## CsMgBeI5 in P1
r2SCAN meta-GGA results
mean atomic volume: 42.8 Å^3/atom

## ordered CdS<sub>0.2</sub>Se<sub>0.8</sub> in I4/mmm
DFT (PBEsol) results
E<sub>form</sub>: -0.47 eV/atom

## CsLiS in P-6m2
PBEsol+D3 results
CBM effective mass: 0.39 m_0

## BeZn<sub>2</sub>O<sub>3</sub> in Imm2
TASK results
calculated min. direct gap: 3.185 eV

## tetragonal silver gallium disulfide, uniaxial strain ∥ [110]: -1.2%
DFT (PBEsol) results
strain energy: 0.662 meV atom⁻¹
uniaxial tensile stress (negative in compression): -0.840 GPa

## In<sub>2</sub>TiO<sub>5</sub> (indium titanate) in Cmcm
r2SCAN meta-GGA results
E<sub>form</sub>: -2.34 eV/atom

## Ta<sub>2</sub>PdAuAl<sub>2</sub> in C2/m
r2SCAN meta-GGA results
mean atomic volume: 15.8 Å^3/atom

## Na<sub>2</sub>CdSTe in P3m1, shear strain of +3.38% between the [1-100] and [0001] directions
DFT (PBEsol) results
calculated E<sub>g</sub>: 1.30 eV

## FeGa<sub>3</sub> (iron trigallide) in P4<sub>2</sub>/mnm
HSE06 hybrid DFT results
calculated E<sub>g</sub>: 0.99 eV

## Mn2CoSn in F-43m, -2% biaxial strain in the (111) plane
PBEsol+SOC results
remark: doubtful: the run may have ended in a false, metastable or unconverged electronic or spin state
largest local spin magnetic moment μ<sub>spin</sub>: 3.147 μB

## Cu<sub>2</sub>SiS<sub>3</sub> in Imm2, biaxial ε<sub>∥</sub> = -2.25%, (010) plane
r²SCAN+rVV10 results
calculated E<sub>g</sub>: 0.59 eV
measured: unstrained Cu2SiS3 (Cc): band gap 2.56 eV (powder)

## Hf<sub>3</sub>Pt<sub>2</sub>Au in P4/mmm
PET-OMat-S (machine-learned potential) results
shear modulus (VRH average): 26.95 GPa
Young's modulus (Voigt–Reuss–Hill average): 76.64 GPa
elastic tensor component C<sub>11</sub>: 191.3 GPa
elastic tensor component C<sub>12</sub>: 151.6 GPa
elastic tensor component C<sub>13</sub>: 152.6 GPa
elastic tensor component C<sub>33</sub>: 181.5 GPa

## Ba2RuCuN in P4/mmm
HSE06 hybrid DFT results
calculated E<sub>g</sub>: 0.00 eV

## Nb4PdAg in Cmmm, on the lattice of Zr4PdAg
DFT (PBEsol) results
average DOS within approximately ±0.2 eV of the Fermi level: 1.859 states/eV per atom

## CoMn<sub>3</sub>Ni<sub>4</sub> in P4/mmm, uniaxial strain ∥ [110]: +1.6%
MEAM (force field) results
remark: not the ground state
mean atomic volume: 11.6 Å^3/atom

## HfFeIrIn in F-43m
PET-OMat-S (machine-learned potential) results
shear modulus (VRH average): 79.18 GPa
Young's modulus (Voigt–Reuss–Hill average): 205.3 GPa
elastic tensor component C<sub>11</sub>: 249.7 GPa
elastic tensor component C<sub>12</sub>: 126.9 GPa
elastic tensor component C<sub>44</sub>: 93.90 GPa
Voigt-Reuss-Hill Poisson ratio ν<sub>VRH</sub>: 0.296